TlYTe$_{2}$ (I4/mcm) / r²SCAN / volume 36.1 Å³/atom
AuIn$_{3}$PAs$_{3}$ (Amm2), keeping the GaIn$_{3}$PAs$_{3}$ lattice / vdW-DF-cx / density of states within about 0.2 eV of the Fermi level 0.371 states/eV per atom
Co$_{3}$NiSi$_{8}$ (I4/mmm), (001)-plane biaxial strain: +1% / GGA-PBE / lattice constant a 5.441 Å / lattice constant c 10.61 Å / density 4.866 g/cm³ / mean distance to the nearest neighbour 2.331 Å / shortest distance from Co to its first shell of neighbours 2.328 Å / longest distance from Co to its first shell of neighbours 2.331 Å
FePtNi (P3m1) / PET-OMat-S (machine-learned potential) / lowest optical phonon at the zone centre (negative if imaginary) 85.02 cm⁻¹
ScCuO2 (P3m1) / r²SCAN (remark: doubtful) / hole mass (harmonic mean over directions) 6.492 m_e
LaYO$_{3}$ (P3m1), (0001)-plane biaxial strain: -1.2% / GW (G0W0 from PBE) / calculated smallest direct gap 6.052 eV
IrNiGeSi (Pm) / MS2 / density of states within about 0.2 eV of the Fermi level 0.347 states/eV per atom
face-centered cubic Cu / LDA / volume 10.9 Å³/atom; vs observed: volume 11.81 Å³/atom (diffraction)
Ni$_{3}$Al$_{4}$ (C2/m), -1% uniaxial strain parallel to [001] / GGA-PBE / lattice constant a 11.50 Å / lattice constant b 3.893 Å / lattice constant c 4.752 Å / density 4.654 g/cm³ / mean distance to the nearest neighbour 2.413 Å / shortest distance from Ni to its first shell of neighbours 2.406 Å
3C-SiC, -1.5% uniaxial strain parallel to [001] / PBE+D3(BJ) / lowest optical phonon at the zone centre (negative if imaginary) 798.7 cm⁻¹
TaMo3C4 (Cmmm) / GGA-PBE / density 10.09 g/cm³ / mean distance to the nearest neighbour 2.196 Å / lattice constant a 6.203 Å / lattice constant b 8.803 Å / lattice constant c 3.116 Å / mean distance from the Mo site to its 6 nearest neighbours 2.197 Å
GaAlAsSb (P3m1) / LDA / formation energy -0.24 eV/atom
PtNi$_{3}$GeSi$_{3}$ (Pm), (010)-plane biaxial strain: +2% / GGA-PBEsol / calculated band gap 0.00 eV
Ga2AlP2As (P3m1) / r²SCAN / hole mass (harmonic mean over directions) 0.215 m_e / shear modulus (Hill average) 52.45 GPa / Young's modulus (Hill average) 130.1 GPa / elastic constant C11 162.9 GPa / elastic constant C12 48.97 GPa
LiMnAsO$_{4}$ (I$\bar{4}$), +0.8% uniaxial strain parallel to [001] / GGA-PBE / mean electron effective mass 0.46 m_e
PtSn$_{3}$S$_{5}$Se$_{3}$ (Pm) / r²SCAN (remark: doubtful: it includes the strain energy of another functional's geometry) / formation energy -0.46 eV/atom
wurtzite CdS (P63mc) / PBEsol0 / calculated band gap 2.43 eV; vs observed: band gap 2.4 eV (greenockite)
Ni$_{2}$GeSi (Pmm2), +3% uniaxial strain parallel to [100] / GGA-PBEsol / lattice constant a 3.164 Å / lattice constant b 3.229 Å / lattice constant c 14.21 Å / density 7.485 g/cm³ / mean distance to the nearest neighbour 2.320 Å / shortest distance from Ge to its first shell of neighbours 2.366 Å
TiPtSi (Pnma), (001)-plane biaxial strain: -0.8% / GGA-PBE / longest distance from Ti to its first shell of neighbours 3.357 Å / strain normal to the (001) plane 0.590 %
InAlO3 (R32), -1.2% biaxial strain in the (10-10) plane / GGA-PBE / volume 10.8 Å³/atom
rock salt LiCl (Fm$\bar{3}$m), (001)-plane biaxial strain: +2% / r²SCAN (remark: doubtful) / hole mass (harmonic mean over directions) 1.176 m_e
Hf3Ti5Si8 (Pmm2), at 5 GPa / GGA-PBEsol / density of states within about 0.4 eV of the Fermi level 0.513 states/eV per atom
ZnSb2P2I2 (R3m) / r²SCAN / density of states within about 0.4 eV of the Fermi level 0.390 states/eV per atom
tetragonal Bi$_{2}$Pd, -3.6% strain along [110], no Poisson relaxation / LDA / density of states within about 0.2 eV of the Fermi level 0.382 states/eV per atom / mean Fermi velocity 9.560 10⁵ m/s / energy relative to the unstrained cell 11.41 meV/atom / uniaxial stress, positive in tension -4.309 GPa